formula	symmetry	case	functional	volume [Å³ per atom]	experiment
rhombohedral SnSi3	R3m, #160	+1% uniaxial strain along [11-20]	PET-OMAD-S (machine-learned potential)	23	-
hcp Ru	P6_3/mmc, #194	-1% biaxial strain in the (0001) plane	GGA-PBE	14	unstrained Ru (P63/mmc): volume = 13.57 Å³/atom (diffraction)
alpha-Sn	Fd-3m	+0.5% biaxial strain in the (111) plane	MACE-MPA-0 (machine-learned potential)	36	unstrained Sn (Fd-3m): volume = 34.19 Å³/atom (diffraction)
cubic Ca3In	Fm-3m, #225	-	GGA-PBEsol	31	-